SrAuBi in I4$_{1}$md
functional: PET-OMat-S (machine-learned potential)
mean atomic volume: 31.8 Å³/atom
experiment: SrAuBi (P63/mmc): volume 28.80 Å³/atom (diffraction)

CsZnBiF6 in P312
functional: r2SCAN+SOC
mean atomic volume: 20.9 Å³/atom